Computed values

compound	symmetry	case	functional	remark	result	experimental value
Ca4PdO6	R-3c	-2.4% biaxial strain in the (0001) plane	r²SCAN	-	average electron effective mass 1.68 m_0	-
TaTi3Si4	Pmmm	+3% biaxial strain in the (001) plane	PET-MAD-S 1.6 (machine-learned potential)	-	strain energy 16.74 meV/atom; direction-averaged in-plane stress σ$_{ip}$ (positive for tension) 5.917 GPa	-
Ca3CSe	Pm-3m	-	DFT-LDA	-	lowest zone-center optical phonon frequency (negative if imaginary) -33.12 cm^-1	-
4H-Ag	-	-0.75% uniaxial strain along [1-100]	EAM (force field)	-	strain energy 0.246 meV/atom; uniaxial tensile stress (negative in compression) -0.610 GPa	-
C2 N3 Ta2 W3	No. 156	+1% biaxial strain in the (0001) plane	GGA-PBEsol	-	lattice parameter a 2.937 Å; cell length c 14.16 Å; theoretical density 15.37 g/cm^3; mean NN distance 2.196 Å; shortest N–X distance (X in the first shell) 2.184 Å; longest N bond length in the first coordination shell 2.255 Å	-
Cs1 Sc1 Se1 Te1	No. 69	-	GGA-PBE	-	cell volume per atom 38.8 Å^3/atom	-
As2 Cl2 Cr1 V1	No. 187	-1% uniaxial strain along [11-20]	rev-vdW-DF2	doubtful	cell volume per atom 17.8 Å^3/atom	-
epsilon-FeSi	P213	-	r2SCANh	doubtful: the step to a band edge, which was taken from another method's bands, may not hold here	computed min. direct gap 1.057 eV	smallest direct gap = 0.08 eV (single crystal, 4.2 K, infrared reflectivity and THz spectroscopy)
IrS2	Pa-3	-	HSE03	-	computed E$_{gap}$ 0.00 eV	IrS2 (Pnma): optical gap = 0.9 eV (300 K, direct)
Si4GeSn3	R3m	-1.6% biaxial strain in the (0001) plane	GGA-PBEsol	-	DOS near E$_F$ (about ±0.2 eV) 0.209 states/eV per atom; strain energy 5.687 meV/atom; direction-averaged in-plane stress σ$_{ip}$ (positive for tension) -2.059 GPa	-
Al1 Ga1 Mg1 O4	No. 74	-	GGA-PBEsol	-	cell volume per atom 10.0 Å^3/atom	-
LiAsSe2	Cc	-	GW (G₀W₀@PBE)	-	computed E$_{gap}$ 1.25 eV	band gap = 1.06 eV (powder)
Ca1 F9 K3 Ni2	No. 123	-	PBE+U	-	formation energy per atom -3.00 eV per atom	-
Cu1 F4 Na2	No. 14	-	r2SCAN+D3(BJ)	doubtful	hole effective mass m$_h$* harmonically averaged over directions 7.479 m_0	-
Sn1 Te4 Zr1	-	free-standing 2D crystal	GGA-PBEsol	-	formation energy per atom -0.41 eV per atom	-
rocksalt PbTe	-	-	GW (G₀W₀@PBE)	-	computed E$_{gap}$ 0.96 eV	band gap = 0.3 eV (approximate)
Cd1 Mg3 O8 Sn2	No. 44	+2.25% shear strain between [010] and [100]	GGA-PBE	-	average electron effective mass 0.26 m_0	-
Al1 O6 Pb2 Ta1	No. 123	-	DFT-LDA	-	formation energy per atom -2.53 eV per atom	-
Ge1 Hf1 N8 Si4	No. 6	+0.75% uniaxial strain along [010]	GGA-PBEsol	-	cell volume per atom 11.8 Å^3/atom	-
HfSnS4	-	sheet	HSE	-	VBM depth below vacuum 7.26 eV	-
Mn2 O7 P2	No. 14	+0.8% biaxial strain in the (001) plane	DFT-LDA	not the ground state	cell volume per atom 11.0 Å^3/atom	unstrained Mn2 O7 P2 (C2/m): volume = 11.45 Å³/atom (diffraction)
C2 Ge1 Sn2	No. 44	at 1 GPa	rev-vdW-DF2	-	lattice parameter a 2.976 Å; cell parameter along the b axis 2.995 Å; cell length c 38.77 Å; theoretical density 6.422 g/cm^3; mean NN distance 2.126 Å; shortest C–X distance (X in the first shell) 1.694 Å	-
Co6 Ge4 Hf1 Si2	No. 187	+1% biaxial strain in the (11-20) plane	r²SCAN	-	lattice parameter a 4.990 Å; cell length c 7.658 Å; theoretical density 8.910 g/cm^3; mean NN distance 2.408 Å; shortest Si–X distance (X in the first shell) 2.373 Å; longest Si bond length in the first coordination shell 2.396 Å	-
ordered Ge$_{0.75}$Si$_{0.25}$O$_2$	No. 12	-1% uniaxial strain along [001]	rigid-ion Morse (force field)	-	strain energy 0.993 meV/atom; uniaxial tensile stress (negative in compression) -3.495 GPa	-
Bi1 Cl1 Pb1 Zn1	No. 187	+1% biaxial strain in the (0001) plane	rev-vdW-DF2	doubtful	strain energy 0.882 meV/atom	-
1T-HfSe$_2$	No. 164	+1.5% biaxial strain in the (0001) plane, other dimensions held	DFT-LDA	-	lowest zone-center optical phonon frequency (negative if imaginary) 97.23 cm^-1	-
spinel LiTi$_2$O$_4$	-	+3% biaxial strain in the (001) plane	PET-MAD-S 1.6 (machine-learned potential)	-	strain energy 12.18 meV/atom; direction-averaged in-plane stress σ$_{ip}$ (positive for tension) 6.018 GPa	-
quartz-type GeO$_2$	-	-0.75% uniaxial strain along [1-100]	GGA-PBEsol	-	lowest zone-center optical phonon frequency (negative if imaginary) 117.6 cm^-1; direction-averaged optical dielectric constant 3.184; n$_∞$ (orientational average) 1.784	unstrained GeO2 (P42/mnm): electronic permittivity = 4.1 (in the basal plane); unstrained GeO2 (quartz, P3121): refractive index = 1.735
Bi1 Sb1 Se3	No. 160	-	PET-MAD-S 1.6+D3(BJ) (machine-learned potential)	-	bulk modulus B$_0$ 36 GPa	-
TiCo	Pm-3m	-	PET-OMat-S (machine-learned potential)	not the ground state	relative energy E$_{rel}$ (reference: P$\bar{6}$m2 structure) -345.7 meV/atom	-
Co4 Nb1 Si4 Zr1	No. 12	-	MACE-MPA-0 (machine-learned potential)	-	Hill-averaged shear modulus G$_H$ 116.6 GPa; VRH Young's modulus 295.9 GPa; ν$_{VRH}$ 0.269; v$_L$ (polycrystal) 7.357 km/s; aggregate shear-wave velocity V$_S$ 4.138 km/s; elastic Debye temperature θ$_D$ 583.3 K	-
Br3 Cu1 P1 Rb4	No. 187	at 1 GPa	GGA-PBE	-	computed E$_{gap}$ 0.00 eV	-